Calculated properties

MEAM (force field) predicts that cubic Fe4Co3Ni in Im-3m (+1% uniaxial strain along [111]) has a strain energy Es of 1.267 meV/atom and a longitudinal stress in uniaxial tension (+) or compression (−) of 3.451 GPa. PBE gives orthorhombic Au2Cu2In3Sn in Pmm2 a distance from Cu to its farthest first-shell neighbor of 2.888 Å. r2SCAN predicts that trigonal Hf6CN5 in P-3m1 (-0.5% uniaxial strain along [1-100]) has a cell volume per atom of 11.6 A^3/atom. PBE gives rhombohedral ordered CrCo2Ga0.75Al0.25 in R-3m a cell volume per atom of 11.7 A^3/atom. PBEsol gives orthorhombic PbSi3CGe3 in Pmm2 (+1% biaxial strain in the (100) plane) a cell length a of 3.583 Å, a cell length b of 8.064 Å, a unit-cell edge length c of 5.451 Å, a density of 5.497 g/cc, a ⟨dNN⟩ of 2.230 Å and a smallest first-neighbour distance of carbon of 1.948 Å. r2SCAN gives a sheet of Sn2CO2 (+1.5% biaxial strain in its plane) a lowest ω_opt(Γ) (< 0 if imaginary) of 116.1 cm^-1. In the lab, NaI (Fm-3m) shows a highest zone-centre phonon of 115 cm⁻¹ (film, far-infrared transmission). PET-OMAD-S (machine-learned potential) gives rock salt sodium iodide (remark: without LO-TO splitting) a maximum zone-center phonon frequency (no LO-TO splitting) of 113 cm^-1. PBE gives tetragonal Ge3ZrO8 in P-4m2 a cell volume per atom of 10.7 A^3/atom. PBE gives tetragonal tantalum dioxide fluoride in P4/mmm (remark: without LO-TO splitting) a maximum zone-center phonon frequency (no LO-TO splitting) of 513 cm^-1. PBE+U gives orthorhombic RbFeInF6 in Imma a largest on-site spin moment of 3.780 μB. PBE+D3(BJ) gives trigonal Bi7AsSe4 in P3m1 a DOS within ~0.4 eV of EF of 0.390 states/eV per atom. PBE predicts that tetragonal LiAu3 in I4/mmm (+2.25% biaxial strain in the (001) plane, other dimensions held) has a DOS within ~0.2 eV of EF of 0.270 states/eV per atom, a Fermi-surface average of vF of 10.04 10⁵ m/s, a strain energy Es of 10.64 meV/atom and a mean in-plane normal stress in the tension-positive convention of 4.366 GPa. r2SCAN+D3(BJ) predicts that orthorhombic Mo3ReS8 in Imm2 (-1% biaxial strain in the (010) plane) has a cell volume per atom of 17.6 A^3/atom. When ZrGa (I41/amd) is measured, the volume is 19.20 Å³/atom (diffraction). LDA predicts that ZrGa in Pnma has a cell volume per atom of 18.3 A^3/atom. LDA gives trigonal TiCrC in P3m1 a DOS within ~0.2 eV of EF of 1.038 states/eV per atom, a Fermi-surface average of vF of 1.531 10⁵ m/s, a near-EF spin polarization of -5.57 % and a largest on-site spin moment of 0.179 μB. In the lab, ScBi (Fm-3m) shows a = 5.954 Å (NaCl type, X-ray diffraction). PBEsol gives NaCl-type scandium monobismuthide a cell length a of 5.940 Å, a density of 8.046 g/cc and a ⟨dNN⟩ of 2.970 Å. r2SCAN predicts that monoclinic PdFeTe2Se2 in P2/m has a DOS within ~0.2 eV of EF of 0.393 states/eV per atom, a near-EF spin polarization of -21.75 % and a largest on-site spin moment of 1.498 μB. PBE0@PBE predicts that In2GaAlO6 in P-6m2 (+3.6% biaxial strain in the (0001) plane) has a theoretical direct band gap of 4.209 eV. PET-OMat-S (machine-learned potential) predicts that monoclinic PtNiCu2 in C2/m (remark: without LO-TO splitting) has a maximum zone-center phonon frequency (no LO-TO splitting) of 252 cm^-1. MACE-MPA-0 (machine-learned potential) predicts that Sr2HfTiO6 in Pmm2 (-1.5% biaxial strain in the (001) plane) has a strain energy Es of 6.096 meV/atom and a mean in-plane normal stress in the tension-positive convention of -4.786 GPa. PBEsol predicts that trigonal Hf2TiN3 in P-3m1 (-1.5% biaxial strain in the (0001) plane) has a cell volume per atom of 10.5 A^3/atom. r2SCAN+rVV10 predicts that monoclinic PdP6H12O4 in C2/m has a DOS within ~0.4 eV of EF of 0.125 states/eV per atom. r2SCAN+rVV10 gives trigonal MoSSe in P-3m1 an elastic constant C33 of 38.83 GPa, an elastic constant C44 of 8.61 GPa and a polycrystalline Poisson's ratio ν (Hill average) of 0.258. PBE predicts that rhombohedral Hf2Si3CGe4 in R3m has an enthalpy of formation of 0.24 eV atom⁻¹. Experimentally, CdGa2Se4 (I-4) has a volume of 25.28 Å³/atom (diffraction). PET-OMat-S (machine-learned potential) gives defect chalcopyrite CdGa2Se4 in I-4 a cell volume per atom of 27.1 A^3/atom. PBEsol gives WMo2C3 in P-6m2 (-2% uniaxial strain along [1-100]) a cell volume per atom of 10.1 A^3/atom. MACE-MPA-0 (machine-learned potential) gives trigonal GaBP2 in P3m1 an elastic constant C44 of 45.62 GPa, a polycrystalline Poisson's ratio ν (Hill average) of 0.288, a Vickers hardness HV from an empirical formula of 6.975 GPa, an isotropic aggregate VP of 6.420 km s⁻¹, a speed of sound (shear waves, polycrystal) of 3.504 km s⁻¹ and a ΘD (elastic) of 464.4 K. PBE+D3(BJ) predicts that hexagonal Ga2NP in P-6m2 (remark: doubtful) has a DOS within ~0.2 eV of EF of 0.058 states/eV per atom. PBEsol gives tetragonal CaNi2O4 in I4_1/a (+3.6% biaxial strain in the (001) plane, other dimensions held) a largest on-site spin moment of 0.651 μB, a strain energy Es of 19.12 meV/atom and a mean in-plane normal stress in the tension-positive convention of 7.586 GPa. SevenNet-l3i5 (machine-learned potential) predicts that tetragonal Pb2ZrNbO6 in P4mm has an enthalpy of formation of -2.15 eV atom⁻¹. PBE gives trigonal GeTaCSn in P3m1 (remark: doubtful: it includes the strain energy of another functional's geometry) an enthalpy of formation of 0.36 eV atom⁻¹. In experiments on GaAs (F-43m), the Poisson's ratio is 0.24, the microindentation hardness is 721 kgf/mm², the longitudinal speed of sound is 5.24 km/s, the transverse speed of sound is 3.35 km/s (300 K) and the Debye temperature is 345 K (cubic, 300 K). vdW-DF-cx gives gallium monoarsenide a polycrystalline Poisson's ratio ν (Hill average) of 0.244, a Vickers hardness HV from an empirical formula of 6.304 GPa, an isotropic aggregate VP of 4.847 km s⁻¹, a speed of sound (shear waves, polycrystal) of 2.822 km s⁻¹ and a ΘD (elastic) of 328.2 K.